Computed values

We ran r²SCAN on C3Ga3Mn4Mo2 (space group Cmcm, no. 63) and found that its cell volume per atom is 12.3 Å3/atom.

We ran r²SCAN on CuHf2Si3 (space group Pmmn, no. 59) (without spin polarization) and found that its cell volume per atom is 16.1 Å3/atom.

We ran r2SCAN+rVV10 on AsIn3S6 (space group R-3m, no. 166) and found that its cell volume per atom is 22.9 Å3/atom.

When In3AlBi4 (space group P-43m) is calculated with GGA-PBEsol, the cell volume per atom is 36.4 Å3/atom.

We ran HSE on GeO6Tc2 (space group P4_2/mnm, no. 136) and found that its cell volume per atom is 10.4 Å3/atom.

We ran r²SCAN on Mn2Al9 (space group C2/m) and found that its cell volume per atom is 14.9 Å3/atom.

When monoclinic Gd2O3 (space group C2/m) is calculated with r²SCAN, the cell volume per atom is 14.5 Å3/atom. When Gd2O3 (Ia-3) is measured, the volume is 15.70 Å³/atom (diffraction).

We ran r2SCAN+rVV10 on La(ClO2)(SO4) (space group C2/m) (no spin) and found that its cell volume per atom is 15.7 Å3/atom.

We ran r²SCAN on Ti4GeSi7 (space group I212121) and found that its cell volume per atom is 14.2 Å3/atom.

We ran r2SCAN+rVV10 on Cd3Pr2Sb4 (space group Cmcm, no. 63) and found that its cell volume per atom is 27.3 Å3/atom.

When GdO2 (space group C2/m, no. 12) is calculated with HSE, the cell volume per atom is 13.5 Å3/atom.

We ran r2SCAN+rVV10 on Bi2MoO5 (space group P1) and found that its cell volume per atom is 15.1 Å3/atom.

We ran r²SCAN on BaInSi2Y3 (space group Pnma, no. 62) and found that its cell volume per atom is 27.7 Å3/atom.

We ran r²SCAN on NbCu4 (space group Pmma) and found that its cell volume per atom is 12.7 Å3/atom.

We ran r²SCAN on BaLa2Mn3N6 (space group C2, no. 5) and found that its cell volume per atom is 15.3 Å3/atom.

We ran r²SCAN on CoPdZn2 (space group I4/mmm, no. 139) and found that its cell volume per atom is 13.2 Å3/atom.

We ran r²SCAN on F3InTa (space group P1, no. 1) and found that its cell volume per atom is 17.5 Å3/atom.

We ran r2SCAN+U on Ni2CoMoO6 (space group Cmmm) and found that its cell volume per atom is 12.1 Å3/atom.

When Ba5CAs2 (space group P-1) is calculated with r²SCAN, the cell volume per atom is 37.0 Å3/atom.

We ran r²SCAN on CuN4NbSr3 (space group P-1, no. 2) (without spin polarization) and found that its cell volume per atom is 18.9 Å3/atom.

When Al2F4Se (space group Cmmm, no. 65) is calculated with r2SCAN+rVV10, the cell volume per atom is 13.3 Å3/atom.

We ran r²SCAN on Al2B5 (space group P6/m, no. 175) and found that its cell volume per atom is 8.5 Å3/atom.

We ran r2SCAN+rVV10 on B14Ba7O42SiTi6 (space group R-3c, no. 167) and found that its cell volume per atom is 11.7 Å3/atom.

We ran r²SCAN on B2Hf5Ti2 (space group Cmmm, no. 65) and found that its cell volume per atom is 17.1 Å3/atom.

When BaSrAu2As2 (space group Pmma) is calculated with r2SCAN+rVV10, the cell volume per atom is 25.7 Å3/atom.

We ran r2SCAN+rVV10 on PSe3Y (space group P2_1/c, no. 14) and found that its cell volume per atom is 24.8 Å3/atom.

When NbP5Ti3 (space group P2_1/m, no. 11) is calculated with r2SCAN+rVV10, the cell volume per atom is 15.3 Å3/atom.

When CrFeLaMnN4 (space group P4/nmm, no. 129) is calculated with r²SCAN, the cell volume per atom is 12.0 Å3/atom.

When S3Tm2 (space group P-62m, no. 189) is calculated with r²SCAN, the cell volume per atom is 29.0 Å3/atom. In the lab, S3Tm2 (R-3c) shows a volume of 24.11 Å³/atom (diffraction).

We ran r²SCAN on Hf2O3 (space group P4_2/nmc, no. 137) and found that its cell volume per atom is 11.0 Å3/atom.

When AlFe3K4O8 (space group Cc, no. 9) is calculated with r2SCAN+U, the cell volume per atom is 15.0 Å3/atom.

When Co3F4O2 (space group P2_1, no. 4) is calculated with r²SCAN, the cell volume per atom is 10.7 Å3/atom.